* Ca2Mn3O8 in C2/m: r2SCAN+rVV10 (remark: not the ground state) maximum spin magnetic moment on a single atom 2.656 μ_B; vs experimental value: ordered moment 2.5 μB (for Mn, 4 K, neutron powder diffraction)
* RbFeMo2O8 in P-3: PBEsol (remark: not the ground state) maximum spin magnetic moment on a single atom 3.885 μ_B; vs experimental value: ordered moment 3.9 μB (for Fe, 2 K, neutron diffraction)